Computed values

PtS$_2$ (space group P$\bar{3}$m1), (0001) biaxial strain, ε = -1.6% by LDA => ΔE vs. the undeformed cell 7.245 meV atom⁻¹, half-trace of the in-plane stress tensor (compression negative) -4.364 GPa
AlScInN$_3$ (space group Cm), fixed InGaAlN$_3$ cell by GGA-PBE => average nearest-neighbor distance 1.955 Å, mean distance between the scandium site and the 4 closest atoms 2.044 Å
TaWSiN (space group Pmm2) by revPBE => D(E) averaged from about 0.2 eV below to about 0.2 eV above E$_F$ 0.390 states/eV per atom, average electron speed at the Fermi level 4.500 10⁵ m/s
Mn$_2$P (space group P$\bar{6}$2m) by GGA-PBE => D(E) averaged from about 0.2 eV below to about 0.2 eV above E$_F$ 0.856 states/eV per atom, spin polarization near E$_F$ 39.44 %, largest local magnetic moment (spin contribution) 2.508 μ_B [expt.: ordered moment = 0.02 μB (hexagonal, for Mn, 4.2 K, Mn I site)]
Sn$_3$ZrSe$_8$ (space group P$\bar{3}$m1), (0001) biaxial strain, ε = +1.5% by rVV10 => cell volume per atom 27 Å³ per atom
Zn$_3$S$_2$Se (space group C222), uniaxial strain ε = +1.2% along [010] by Stillinger-Weber (force field) (remark: doubtful: it relaxed to a cell whose proportions differ from the given one's by over 8%) => ΔE vs. the undeformed cell 0.275 meV atom⁻¹, applied uniaxial stress (σ > 0 for tension) 0.355 GPa
cubic perovskite BaMoO3 (space group Pm-3m) by GGA-PBE => D(E) averaged from about 0.2 eV below to about 0.2 eV above E$_F$ 0.377 states/eV per atom
hawleyite (CdS) by PBE+D3(BJ) => calculated density 4.811 g/cc, average nearest-neighbor distance 2.530 Å, lattice parameter a 5.843 Å, min. NN distance for Cd 2.530 Å [expt.: density = 4.82 g/cm³ (cubic), a = 5.832 Å (X-ray diffraction)]
Mo6IrPt (space group Pm-3) by MACE-MPA-0 (machine-learned potential) (remark: without LO-TO splitting) => highest phonon wavenumber at q = 0 (without LO–TO splitting) 155 cm-1
SbNbCl$_8$ (space group C2/m), at 1 gigapascals by PBE+D3(BJ) => D(E) averaged from about 0.2 eV below to about 0.2 eV above E$_F$ 0.299 states/eV per atom
PdPtNiFe$_9$ (space group Pm) by PET-OMat-S (machine-learned potential) (remark: without LO-TO splitting) => highest phonon wavenumber at q = 0 (without LO–TO splitting) 280 cm-1
MoS2, sheet, +1.6% uniaxial strain in its plane, at right angles to a shortest lattice vector, other dimensions held by GGA-PBEsol (remark: without LO-TO splitting) => highest phonon wavenumber at q = 0 (without LO–TO splitting) 468 cm-1
Al$_3$InC$_3$ (space group P$\bar{6}$m2), uniaxial strain ε = +0.75% along [1$\bar{1}$00] by GGA-PBE => D(E) averaged from about 0.2 eV below to about 0.2 eV above E$_F$ 0.278 states/eV per atom, ΔE vs. the undeformed cell 0.315 meV atom⁻¹, applied uniaxial stress (σ > 0 for tension) 1.087 GPa
AlCuTe$_2$, free-standing 2D crystal by optB88-vdW => calculated energy gap 1.0 eV
MoSSe, free-standing 2D crystal, uniaxially strained by +3.6% along a shortest lattice vector by PBE+rVV10L (remark: doubtful) => electron affinity χ 3.9 eV
HfFe$_2$BaO$_6$ (space group P4/mmm) by GGA-PBEsol => formation enthalpy -2.1 eV atom⁻¹
Mo$_3$WO$_{12}$ (space group Pm) by rVV10 => cell volume per atom 13 Å³ per atom
InGaSSe (space group P-6m2) by HSE => calculated lowest direct bandgap 1.467 eV
Al3NP2 (space group P3m1) by GGA-PBE => lowest zone-center optical phonon frequency (negative if imaginary) 93.38 cm-1
TiCoLa$_2$O$_6$ (space group Fm$\bar{3}$m) by GGA-PBEsol => lattice parameter a 7.690 Å, calculated density 7.019 g/cc, average nearest-neighbor distance 2.082 Å
TiHfSi$_2$C$_4$ (space group P3m1), (0001) biaxial strain, ε = -3% by B3LYP => calculated lowest direct bandgap 2.239 eV
Zr$_2$PbBaO$_6$ (space group Pmm2) by MACE-MPA-0 (machine-learned potential) => G$_H$ 64.75 GPa, isotropic Young's modulus in the Voigt–Reuss–Hill (VRH) scheme 167.8 GPa
InSbSe$_3$ (space group R3m) by r²SCAN => calculated lowest direct bandgap 0.608 eV [expt.: InSbSe3 (Pnma): band gap = 0.92 eV (optical measurement)]
TaTiO$_4$ (space group P$\bar{4}$m2) by GGA-PBEsol => magnetic moment per atom 0.1 μB/atom